formula  system  experiment  functional  mean atomic volume [Å³/atom]
anatase (O$_2$Ti)  -0.5% [100] uniaxial strain  unstrained O2Ti (I41/amd): volume 11.36 Å³/atom (diffraction)  rigid-ion Morse (force field)  11.4